DFT results

Measurements on Ca2SnO4 (Pbam) find a volume of 13.02 Å³/atom (diffraction). With HSE06, we obtain for Ca₂SnO₄ [I4/mmm] a volume of 14 Å³ per atom.

With SCAN, we obtain for HfNbS₄ [P-3m1] (uniaxial strain ε = +2.4% along [1-100]) a density of states within about 0.4 eV of the Fermi level of 0.361 states/eV per atom.

Calculations on PdInF₆ [P2₁/c] with PBEsol yield a volume of 14 Å³ per atom.

Calculations on FePt₂Ni₆ [C2/m] with EAM (force field) yield a lowest optical phonon at the zone centre (negative if imaginary) of 80.85 cm⁻¹.